DFT results

We ran r2SCAN+SOC on LiNbO3-type LiTaO3 (+1.6% [0001] uniaxial strain) and found that its volume is 11 Å³/atom. Experimentally, unstrained LiTaO3 (R3c) has a volume of 10.56 Å³/atom (diffraction).

We ran DFT-PBE on SiGe (space group Pmm2) and found that its volume is 22 Å³/atom.